Computed values

Task: estimate the r2SCAN result for the potassium copper vanadium sulfide K$_{2}$CuVS$_{4}$ (Fddd).
Answer: shear modulus 9 GPa and E-modulus 25 GPa

Q: What does r2SCAN give for TlCuGaO4 (P21/m)?
A: The shear modulus is 48 GPa and the E-modulus is 131 GPa.

Q: What does PBEsol against the same mixture relaxed again give for Zr2O3 (P-4m2) (compare: mixture)?
A: The energy above the competing phase assemblage at the GGA-PBEsol level is -3 meV atom⁻¹.

Task: estimate the r2SCAN result for the terbium iridium telluride Tb$_{3}$IrTe$_{2}$ (C2/m) (remark: 4f moments left out).
Answer: net magnetization 0.00 Bohr magnetons per atom

Q: What does r²SCAN+U give for the (001) surface of V2O5 (P4/n)?
A: The H adsorption energy at an anion site is -0.60 eV.

Task: estimate the PBEsol result for B$_{17}$Si$_{3}$Ti$_{10}$ (Cmcm).
Answer: V/N 9.2 A^3/atom

Q: What does r2SCAN give for HfZr$_{3}$Pd$_{2}$ intermetallic (Fmm2)?
A: The bulk modulus B is 133 GPa.

Q: What does r²SCAN+rVV10 give for CsLaZnTe3 (Cmcm)?
A: The V/N is 38.2 A^3/atom.
Experimentally, CsLaZnTe3 (Cmcm) has a volume of 37.97 Å³/atom (153 K, diffraction).